Computed values

r²SCAN shifted to the HSE06 gap+SOC run on hexagonal zinc telluride (space group P6₃mc, no. 186) finished: refractive index in the long-wavelength limit = 2.71, electronic contribution to the dielectric constant = 7.33, refractive index at 589 nm = 3.00, long-wavelength birefringence = 0.025, birefringence Δn at 589 nm = 0.027, energy at which direct absorption first reaches 1 per micrometre = 2.19 eV [lab value: ZnTe (F-43m): electronic permittivity 7.28; ZnTe (cubic, point group -43m, F-43m): refractive index 3.01 (single crystal, at 616 nm)]
DFT-r2SCAN run on Li₂In₂GeS₆ (space group Cc, no. 9) finished: number of electrons in occupied 3p states per S atom = 4.7, sulfur 3p band centre (filled states only, valence band top at zero) = -1.78 eV
DFT-r2SCAN run on Yb2Mn12P7 (space group P-6) finished: closest Mn–P contact distance = 2.30 Å, closest Yb–P contact distance = 2.87 Å
DFT-HSE06 run on Li3Ba2US6 (space group C2/m) finished: calculated electronic band gap = 2.81 eV
r²SCAN+U run on AgMnO₂ (space group Cmcm, no. 63) finished: rigidity modulus = 35.5 GPa, Young's modulus = 97.1 GPa, Poisson's ratio = 0.37, density ρ = 6.41 g/cm^3, bulk modulus under hydrostatic loading = 111 GPa, universal elastic anisotropy index = 7.8
DFT-r2SCAN run on CrNi₂Si₃ (space group Pmc2₁, no. 26) finished: atomic volume = 11.9 A^3/atom
DFT-r2SCAN run on Ba2Ca3Rh2 (space group C2/m) finished: Ba-site V_zz = 5.15 ×10²¹ V/m², barium electric field gradient (EFG) asymmetry parameter = 0.86, absolute value of eQV_zz/h at the barium nucleus = 29.4 MHz, max. NQR freq. (Ba) = 16.4 MHz, Rh-site V_zz = -4.51 ×10²¹ V/m², rhodium electric field gradient (EFG) asymmetry parameter = 0.05
DFT-r2SCAN run on K₂La₂IrO₇ (space group R-3c, no. 167) finished: net magnetization = 0.00 μB per atom